DFT results

At the DFT (PBE) level, CaMg2Bi2 (P-3m1) (on the lattice of CaMg2Sb2) shows an average nearest-neighbour interatomic distance of 2.966 angstrom and an avg. NN distance at the Bi site (7 neighbors) of 3.056 angstrom. At the DFT (PBEsol) level, ZrPtGe (F-43m, #216) shows a lowest optical phonon frequency at Γ (imaginary shown as negative) of 177.2 cm^-1, an average ε∞ of 17.29, a static refractive index n(0) averaged over directions of 4.158 and a birefringence (ne − no) of 0.000. According to DFT (r2SCAN), HfWO5 (Pmn2_1, #31) has a longest W–neighbour distance in the first coordination sphere of 2.161 angstrom. According to RPBE, NiFe (Imma, #74) has a magnetization M of 1.6 μ_B/atom. Experiment gives Fe0.5Ni0.5 (alloy, Fm-3m) a saturation moment per atom of 1.65 μB (magnetisation). At the DFT (PBEsol) level, Mg3CoF8 (Cmmm, #65) shows a volume of 11 A^3/atom. According to DFT (PBE), Zr3MoN4 (P-6m2, #187) has an average DOS within approximately ±0.2 eV of the Fermi level of 0.580 states/eV per atom. At the GLLB-SC level, a two-dimensional crystal of Bi3SbSe2Te4 (biaxially strained in plane by -0.75%) shows a calculated bandgap of 1.7 eV. According to DFT (PBE), BaRhAgAs2 (I-4m2, #119) has an average DOS within approximately ±0.2 eV of the Fermi level of 0.735 states/eV per atom. According to DFT (PBE), HfNbC2 (P4/mmm, #123) has an average DOS within approximately ±0.2 eV of the Fermi level of 0.296 states/eV per atom and a Fermi-surface average of vF of 7.130 10⁵ m/s. At the rVV10 level, ordered ZrSe0.5Te1.5 (P3m1, #156) (-2.4% axial strain in the [1-100] direction) shows a length of lattice vector a of 3.851 angstrom, a c of 27.60 angstrom, a mass density of 5.937 g/cm³, an average nearest-neighbour interatomic distance of 2.868 angstrom, a smallest first-neighbour distance of zirconium of 2.726 angstrom and a longest Zr–neighbour distance in the first coordination sphere of 2.989 angstrom. At the DFT (r2SCAN) level, Sr2ZrTiO6 (P4/mbm, #127) (remark: doubtful: it includes the strain energy of another functional's geometry) shows an energy relative to the ordered I4/m structure of 3.333 meV atom⁻¹. According to DFT (PBE), MoAl2 (I4_1/amd, #141) (under an applied pressure of 6 GPa) has a volume change of -3.762 %. According to DFT (PBE), KTiS2 (R-3m) has a magnetization M of 0.2 μ_B/atom. According to DFT (PBE), Pr2TiAlO6 (R-3, #148) (-1% axial strain in the [0001] direction) has a volume of 11 A^3/atom. According to PET-OMat-S (machine-learned potential), Zn3In (Pm-3m, #221) has a lowest optical phonon frequency at Γ (imaginary shown as negative) of 22.51 cm^-1. According to DFT (PBE), TiO2 (P6222) has a volume of 20 A^3/atom. As measured, TiO2 (P42/mnm) has a volume of 10.41 Å³/atom (diffraction). At the DFT (PBE) level, ZrWO5 (I4mm, #107) shows a volume of 20 A^3/atom. According to PET-OMat-S (machine-learned potential), Ge5SSe4 (R-3m) (remark: without LO-TO splitting) has a highest phonon wavenumber at q = 0 (without LO–TO splitting) of 222 cm^-1. According to DFT (PBE), Mn3Co6Zn2Sb (P-3m1, #164) has a mass density of 8.753 g/cm³, an average nearest-neighbour interatomic distance of 2.455 angstrom, a length of lattice vector a of 4.098 angstrom, a c of 10.06 angstrom and an avg. NN distance at the Zn site (8 neighbors) of 2.501 angstrom. According to DFT (PBEsol), thorium dioxide (I4_1/amd, #141) has an E − E_fluorite of 267.2 meV atom⁻¹. According to DFT (LDA), SnSeTe (P-3m1, #164) has an average DOS within approximately ±0.2 eV of the Fermi level of 0.466 states/eV per atom. At the DFT (LDA) level, bridgmanite (MgSiO3) (Pnma) (-0.75% uniaxial strain along [100]) shows a conduction-band effective mass of 0.44 m0. At the DFT (PBEsol) level, ordered In0.75Ga0.25Se (I-42m, #121) shows a mass density of 5.931 g/cm³, an average nearest-neighbour interatomic distance of 2.670 angstrom, a length of lattice vector a of 7.919 angstrom, a c of 6.519 angstrom and an avg. NN distance at the Se site (2 neighbors) of 2.528 angstrom. According to PET-OMAD-S (machine-learned potential), W3Nb (Pm-3m, #221) has a ΔEf of 0.5 eV per atom. At the DFT (LDA) level, K4PI (R-3m, #166) shows a lowest optical phonon frequency at Γ (imaginary shown as negative) of 47.76 cm^-1. According to LAK, a two-dimensional crystal of RuNiCl6 has a calculated bandgap of 0.5 eV. According to HSEsol, Pb3Zr2TiO9 (Cm, #8) has a calculated minimum vertical band gap of 4.110 eV. At the PET-MAD-S 1.6 (machine-learned potential) level, TaMoCSi (R3m, #160) shows a VRH shear modulus G of 90.18 GPa, a Hill-averaged Young's modulus of 236.6 GPa, a C11 of 292.8 GPa, a C12 of 137.0 GPa, a C13 of 168.2 GPa and a C33 of 382.2 GPa. At the PBE+D3 level, Bi2Te (P-3m1, #164) (+1.5% (0001) biaxial strain, out-of-plane dimension fixed) (remark: doubtful) shows an average DOS within approximately ±0.4 eV of the Fermi level of 0.568 states/eV per atom. At the DFT (PBEsol) level, α-quartz silica ((0001) in-plane biaxial strain of +2%) shows a lowest optical phonon frequency at Γ (imaginary shown as negative) of 107.8 cm^-1 and an average ε∞ of 2.430. When unstrained SiO2 (α-quartz, P3121) is measured, the electronic permittivity is 2.4. According to DFT (PBEsol), Sc3C2F (P-3m1, #164) has a lowest optical phonon frequency at Γ (imaginary shown as negative) of 76.81 cm^-1. According to HSEsol, Zr4HfO10 (R-3m) (+1% biaxial strain in the (0001) plane) has a calculated bandgap of 5.0 eV.